SCAN predicts that wurtzite CuH has a unit-cell edge length a of 2.819 Å and a unit-cell edge length c of 4.517 Å. Measurements on it find a = 2.893, c = 4.614 Å (wurtzite).

r2SCAN-L predicts that fluorite CdF2 (space group Fm-3m) has a TO phonon frequency at Γ of 216 cm⁻¹. Experiment gives it a zone-centre TO phonon of 200 cm⁻¹ (fluorite, far-IR reflectance).

BLYP predicts that titanite-type CaSi2O5 has a calculated band-gap energy of 4.7 eV.

PBE+U gives cubic Cs2KMnF6 a formation energy of -3.0 eV/atom.

GLLB-SC gives Ag2PdO2 (space group Immm) (on the r2SCAN structure) a calculated band-gap energy of 0.5 eV.

G₀W₀@r2SCAN, plus r2SCAN's shift by spin-orbit coupling predicts that perite (PbBiO2Cl) (r2SCAN-optimized structure) has a calculated band-gap energy of 3.3 eV. Measurements on it find an optical gap of 2.45 eV (at an unstated temperature, by diffuse reflectance, on a powder).

MS2 predicts that rock-salt CaSe has a calculated minimum direct band gap of 3.45 eV. Experimentally, it has a smallest direct gap of 4.9 eV (at an unstated temperature).

AM05 predicts that NaCl-type UN has a volume per atom of 14 Å^3/atom. Experiment gives it a volume of 14.62 Å³/atom (diffraction).

LDA predicts that hexagonal P4O10 (space group R3c) has a calculated band-gap energy of 5.8 eV. In the lab, P4O10 (amorphous) shows an optical gap of 8.6 eV (UV absorption edge).

HSE06 gives Th3N4 (space group R-3m) a unit-cell edge length a of 3.856 Å and a unit-cell edge length c of 27.387 Å. Measurements on Th3N4 (R-3m) find a = 3.871, c = 27.385 Å (hR7).

vdW-DF2 gives tetragonal WSi2 a C33 of 438 GPa, a C44 of 165 GPa and a C66 of 168 GPa. Measurements on it find a C33 of 552.3 GPa, a C44 of 211.6 GPa and a C66 of 217.5 GPa.

DD-r2SCANH gives CdSb (space group Pbca) (lattice parameters and atomic positions from r2SCAN+rVV10) (remark: without spin–orbit coupling, which may invert its bands) a calculated band-gap energy of 0.5 eV. Measurements on it find a band gap of 0.48 eV (orthorhombic).

MS2 gives α-BeH2 (space group Ibam) a bulk modulus K of 26 GPa.

PBE gives PdGa (space group P213) a unit-cell edge length a of 4.961 Å. Measurements on PdGa (P213) find a = 4.88 Å (FeSi type (B20)).

r2SCAN predicts that KV4O10 (space group Cmcm) has a unit-cell edge length a of 3.643 Å, a lattice parameter b of 11.477 Å and a unit-cell edge length c of 19.014 Å. When it is measured, a = 3.678, b = 11.612, c = 18.633 Å (diffraction, on the paper's own axes).

r2SCAN0 gives hexagonal CdS (remark: of the electrons alone, at long wavelengths) a refraction index of 2.20 and a n_max − n_min of 0.0112. In the lab, CdS (P63mc) shows a refractive index of 2.5 (average index) and a size of the birefringence of 0.014 (single crystal, at 550 nm).

vdW-DF-cx gives RbAuI3 (space group C2/m) a unit-cell edge length a of 13.514 Å, a lattice parameter b of 7.964 Å, a unit-cell edge length c of 8.410 Å and a β of 119.74 deg. As measured, it has a = 13.447, b = 7.873, c = 8.767 Å (single crystal, 200 K, single-crystal X-ray diffraction, on the paper's own axes).

B3LYP predicts that tetragonal SrMoO4 has a volume per atom of 15 Å^3/atom. In the lab, SrMoO4 (I41/a) shows a volume of 14.59 Å³/atom (diffraction).

rVV10 gives HgIn2S4 thiospinel a formation energy of -0.5 eV/atom.

r2SCANh gives alpha-VIr (space group Cmmm) a spin magnetic moment μS on the vanadium atom of 0.72 μB.

LAK gives GdRh (space group Pm-3m) a spin magnetic moment μS on the gadolinium atom of 7.20 μB and a spin magnetic moment μS on the rhodium atom of 0.73 μB.

OFR2 predicts that Be (space group P63/mmc) has an effective isotropic shear modulus μ of 160 GPa, an E_iso of 332 GPa, an aggregate Poisson's ratio of 0.0396, a C11 of 313 GPa, a C12 of 25.9 GPa and a C13 of 5.6 GPa. Measurements on it find a shear modulus of 136 GPa (hcp), a Young's modulus of 293 GPa (polycrystal, 298 K), a Poisson's ratio of 0.05 (isotropic), a C11 of 292.3 GPa (hcp, single crystal), a C12 of 26.7 GPa (single crystal, 298 K, adiabatic) and a C13 of 14 GPa (hcp, single crystal).

r2SCAN+rVV10 gives cubic EuF2 (remark: without LO-TO splitting) a top zone-centre optical mode of 295 cm⁻¹.

r2SCANh gives KGaSnSe4 (space group I222) a formation energy of -0.9 eV/atom.

PBE+D3 gives lacunar spinel GaNb4S8 a unit-cell edge length a of 9.923 Å. In the lab, GaNb4S8 (F-43m) shows a = 9.987 Å (50 K, diffraction).

r2SCAN gives orthorhombic GeS (space group Pnma) an electronic contribution to the dielectric constant of 9.36. As measured, it has an electronic permittivity of 14.8 (along c).

OFR2 predicts that α-NiS (space group P63/mmc) has a C33 of 225 GPa, a C44 of 9.0 GPa and a C66 of 19.7 GPa.

r2SCAN+rVV10, corrected for spin-orbit coupling gives ZrSnS3 (space group Pnma) a formation energy of -1.3 eV/atom.

HSEsol gives Ba2YbTaO6 (space group Fm-3m) a calculated minimum direct band gap of 5.01 eV.

PBE gives HgF2 (space group Fm-3m) a unit-cell edge length a of 5.644 Å. Experimentally, HgF2 (Fm-3m) has a = 5.54 Å (fluorite type).

revPBE gives NaCl-type YbP an effective isotropic shear modulus μ of 36.9 GPa, an E_iso of 92.3 GPa, an aggregate Poisson's ratio of 0.252, a C11 of 151 GPa, a C12 of 17.3 GPa and a C13 of 17.3 GPa. Experimentally, it has a C11 of 270.3 GPa (NaCl structure, single crystal, Brillouin scattering) and a C12 of 150.4 GPa (NaCl structure, single crystal, Brillouin scattering).

r2SCAN gives alpha-Hf a longitudinal velocity of sound of 3.84 km/s. Experimentally, it has a longitudinal speed of sound of 3671 m/s (hcp, 293 K).